{"compound": "L12 LaSn3", "space_group": "Pm-3m", "method": "r2SCAN", "plasma energy [eV]": 7.2, "root mean square Fermi speed [×10⁶ m/s]": 0.92, "states of both spins at Fermi level [per eV per atom]": 0.65, "electron phonon coupling lambda": 1.11, "transport electron phonon coupling": 1.18, "phonon energy below which half of the transport coupling lies [meV]": 7.0, "observed": "electron–phonon coupling constant 0.8 (by McMillan's formula, experimental value quoted from Toxen et al.)"}
{"compound": "rhombohedral cesium chlorate (CsClO3)", "space_group": "R3m, no. 160", "method": "r2SCAN", "rms displacement along one axis at 298 K (Cs) [Å]": 0.157, "rms displacement along one axis at 298 K (Cl) [Å]": 0.144, "rms displacement along one axis at 298 K (O) [Å]": 0.179}
{"compound": "arsenopyrite-type FeAsTe", "system": "600 K", "method": "r2SCAN", "cubic forces at classical thermal displacements percent of harmonic": 16, "four phonon percent of heat carrying phonons scattering": 4, "tunnelling percent of conductivity": 2}
{"compound": "cubic Sc11Ru4", "space_group": "Fm-3m, no. 225", "method": "r2SCAN", "vibrational free energy (50 K) [meV/atom]": 30, "vibrational free energy (100 K) [meV/atom]": 27, "vibrational free energy (200 K) [meV/atom]": 7, "vibrational free energy (298 K) [meV/atom]": -23, "vibrational free energy (600 K) [meV/atom]": -157, "vibrational free energy (1000 K) [meV/atom]": -396}